* Al6P2AsSb3 (space group P3m1), +1.5% biaxial strain in the (11-20) plane: LDA (remark: doubtful: the gap is so narrow that the bands may be crossed or inverted) computed smallest direct gap 0.120 eV
* NaLiGeF6 (space group P312): HSE06 computed smallest direct gap 9.036 eV
* ordered Mg$_{0.5}$Zn$_{0.5}$SnAs$_{2}$ (space group I$\bar{4}$), +1% equibiaxial strain in (100): LDA (remark: doubtful: the gap is so narrow that the bands may be crossed or inverted) computed smallest direct gap 0.060 eV
* Ba2SrPbSe4 (space group P2/m): SCAN computed smallest direct gap 2.539 eV
* ordered W$_{0.5}$Mo$_{0.5}$Se$_{2}$ (space group Cm): optB88-vdW computed smallest direct gap 1.291 eV; vs experimental value: W0.5Mo0.5Se2 (alloy, P63/mmc): smallest direct gap = 1.6 eV (80 K, reflectance)
* Sn$_{2}$Pb$_{3}$Se$_{2}$Te$_{3}$ (space group R3m): rSCAN computed smallest direct gap 0.498 eV
* ordered Al$_{0.5}$Ga$_{0.5}$N (space group R3m), -0.8% equibiaxial strain in (0001): M06-HF computed smallest direct gap 10.61 eV
* triclinic BiLi₂RbBr₃Cl₃ (space group No. 1), under biaxial strain of -1% in the (100) plane: GW (G₀W₀@r2SCAN) computed smallest direct gap 5.775 eV
* ordered YAgSe$_{1.5}$S$_{0.5}$ (space group Cm), under 2 GPa pressure: HSE06 computed smallest direct gap 2.604 eV
* Mg$_{2}$CdO$_{3}$ (magnesium cadmium oxide) (space group P$\bar{3}$m1), +0.8% equibiaxial strain in (10$\bar{1}$0): HSE06 computed smallest direct gap 3.526 eV
* ordered Sn$_{0.25}$Ge$_{0.75}$S$_{2}$ (space group C2/m), lattice parameters set to SnPt$_{3}$S$_{8}$ values: HSE06+D3(BJ) computed smallest direct gap 0.614 eV
* LiNbO3-type ZnSnO$_{3}$ (space group R3c): HSE06 computed smallest direct gap 3.136 eV; vs experimental value: band gap = 3.4 eV
* Ga2SeTe2 (space group Cc), -1% biaxial strain in the (010) plane: sX-LDA computed smallest direct gap 1.628 eV; vs experimental value: unstrained Ga2SeTe2 (defect zincblende with ordered vacancy planes, F-43m): band gap = 1.22 eV (optical transmission and reflectance)
* Na2PbSnCl6 (space group R3): PBE0 computed smallest direct gap 5.023 eV
* 3C-SiC: TASK computed smallest direct gap 5.554 eV; vs experimental value: smallest direct gap = 6.0 eV (cubic, 300 K)
* RbScO$_{2}$ (rubidium scandium oxide) (space group P6$_{3}$/mmc), under 3 GPa pressure: DD-RSH-CAM computed smallest direct gap 7.261 eV
* In$_{2}$GaN$_{3}$ (indium gallium nitride) (space group P$\bar{3}$m1), ε_[0001] = +1.5%, uniaxial: TASK computed smallest direct gap 1.400 eV
* AgGaCl3Br (space group P1): HISS computed smallest direct gap 5.480 eV, shear modulus (Hill average) 1.94 GPa, Young's modulus (Hill average) 5.00 GPa, Poisson's ratio (Hill average) 0.288, longitudinal speed of sound in a polycrystal 1.464 km/s, transverse speed of sound in a polycrystal 0.799 km/s
* ZrO$_{2}$ (zirconium oxide) (space group P4$_{2}$/nmc), +2% equibiaxial strain in (100): r2SCAN computed smallest direct gap 4.616 eV; vs experimental value: ZrO2 (tetragonal, P42/nmc): smallest direct gap = 5.87 eV (film, nanostructure, 5 nm layers in Al2O3 nanolaminate, Al2O3 absorption subtracted, optical transmission and reflection)
* MgZnGeS$_{4}$ (space group I$\bar{4}$), +2.4% axial strain along [110] at fixed cross-section: PBEsol+U computed smallest direct gap 2.284 eV
* AlB2P2As (space group Imm2), +1% biaxial strain in the (100) plane: HSE06 computed smallest direct gap 0.954 eV, energy relative to the unstrained cell 3.003 meV/atom, mean in-plane stress, positive in tension 3.139 GPa
* ordered GaAs$_{0.25}$P$_{0.25}$Sb$_{0.5}$ (space group I$\bar{4}$): HSE06 computed smallest direct gap 1.242 eV
* Li-Hf-Rh-Sn compound LiHfRhSn (space group F$\bar{4}$3m): r2SCAN computed smallest direct gap 2.029 eV
* thortveitite (Sc$_{2}$Si$_{2}$O$_{7}$), +2.4% equibiaxial strain in (001): DD-r2SCANH computed smallest direct gap 8.099 eV
* ordered Cs$_{0.5}$K$_{0.5}$BeBr$_{3}$ (space group Cm), (100) biaxial strain, ε$_{∥}$ = +1.5%, ε$_{⊥}$ = 0: PBEsol+D3(BJ) computed smallest direct gap 4.580 eV
* brownmillerite-type Sr$_{2}$In$_{2}$O$_{5}$, +2% axial strain along [001] at fixed cross-section: r2SCAN computed smallest direct gap 1.484 eV
* Au$_{2}$HgSiSSe$_{3}$ (space group Cm), lattice parameters set to Ag$_{2}$HgSiSSe$_{3}$ values: HSE06 computed smallest direct gap 1.302 eV
* MoSTe (space group R3m), +2% equibiaxial strain in (0001): HSE06+D3(BJ) computed smallest direct gap 1.649 eV
* Cs$_{2}$NaInI$_{4}$ (cesium sodium indium iodide) (space group P2/m): HSE06 computed smallest direct gap 3.606 eV
* NOClF$_{4}$ (space group I4cm), under 4.5 GPa pressure: r2SCAN+D3(BJ)-ATM computed smallest direct gap 2.613 eV
* Sb$_{2}$Se$_{2}$Te (space group R3m), ε_[0001] = +0.5%, uniaxial: HSE06+D3(BJ) computed smallest direct gap 0.462 eV
* InVO$_{4}$-III, shear strain of +1.5% between the [010] and [001] directions: evGW0@r2SCAN computed smallest direct gap 5.969 eV